First-principles data

When CaMgAsH in P4/nmm is calculated with LDA+SOC, the volume is 17.0 Å³/atom.
We ran r²SCAN on La3LuO6 in P3m1 (+1.2% uniaxial strain along [0001]) and found that its volume is 15.6 Å³/atom.
When LiZn2GaO4 in I-42m is calculated with MACE-MPA-0 (machine-learned potential), the volume is 11.8 Å³/atom.
When unstrained GaAs (F-43m) is measured, the volume is 22.59 Å³/atom (diffraction). When WZ gallium monoarsenide (-1% biaxial strain in the (11-20) plane) is calculated with bond-order (force field), the volume is 22.4 Å³/atom.
In the lab, unstrained AlAsO4 (P3121) shows a volume of 13.68 Å³/atom (diffraction). When AlAsO4 in P3121 (-0.75% biaxial strain in the (0001) plane) is calculated with r²SCAN, the volume is 13.6 Å³/atom.
When HfPd2Ag in I4/mmm is calculated with HSE, the volume is 16.5 Å³/atom.
We ran GGA-PBEsol on Rb4MgP2 in R-3m and found that its volume is 39.7 Å³/atom.
When Cd2Mg3ZnO6 in P1 is calculated with r²SCAN, the volume is 13.1 Å³/atom.
When Ca4AsPF2 in Pmm2 is calculated with GGA-PBEsol, the volume is 21.3 Å³/atom.
We ran HSEsol on Zr2V2CN in P2/m and found that its volume is 13.1 Å³/atom.
We ran rVV10 on RbTaOBr4 in C2 and found that its volume is 28.0 Å³/atom.
We ran PET-OMat-S (machine-learned potential) on Sc5In in P-62m and found that its volume is 23.9 Å³/atom.
When Ru2Ni4AlGe5 in I4/mmm is calculated with SOGGA, the volume is 12.5 Å³/atom.
When Cs3RbAu2P2 in Pm is calculated with r²SCAN, the volume is 34.3 Å³/atom.
When WSi5C6 in P3m1 is calculated with GFN1-xTB (tight binding), the volume is 11.7 Å³/atom.
We ran GGA-PBEsol on B2AsP in P3m1 (3 + 3 superlattice) and found that its volume is 12.6 Å³/atom.